Experimentally, SbSBr (Pnma) has a = 8.178, b = 3.934, c = 9.7 Å (diffraction, on the paper's own axes). r2SCAN+rVV10 gives SbSBr (Pnma) a unit-cell edge length a of 8.332 Å, a lattice parameter b of 3.948 Å and a unit-cell parameter c of 9.774 Å.
Measurements on In2Te3 (α, F-43m) find a band gap of 1.2 eV (0 K). r2SCAN0 gives In<sub>2</sub>Te<sub>3</sub> (Imm2, no. 44) (on the r2SCAN+rVV10 structure) a theoretical energy gap of 1.78 eV.
r2SCAN+rVV10 predicts that Pt<sub>2</sub>B (P6<sub>3</sub>/mmc, no. 194) has a cohesive energy of 6.37 eV per atom.
PBEsol predicts that TlInP<sub>2</sub>Se<sub>6</sub> (P-1, no. 2) has a theoretical smallest valence-to-conduction band separation at the same k-point of 1.46 eV.
PBE0 predicts that NaInO<sub>2</sub> (R-3m, no. 166) has a V/N of 12.4 Å³ per atom.
In the lab, Mn2Mo3O8 (P63mc) shows a = 5.797 Å (Zn2Mo3O8 type, hexagonal). optB88-vdW gives iseite (Mn<sub>2</sub>Mo<sub>3</sub>O<sub>8</sub>) a unit-cell edge length a of 5.824 Å and a unit-cell parameter c of 10.167 Å.
Experimentally, Mg2SiO4 (Pnma) has a bulk modulus of 125 GPa (forsterite, 300 K). rev-vdW-DF2 predicts that olivine Mg<sub>2</sub>SiO<sub>4</sub> has a compression modulus of 123 GPa.
PBE predicts that rock-salt NbC (Fm-3m) (remark: the same as without the splitting, since it is a metal in PBE) has a highest vibrational frequency at Γ including longitudinal-transverse optical splitting of 517 cm-1.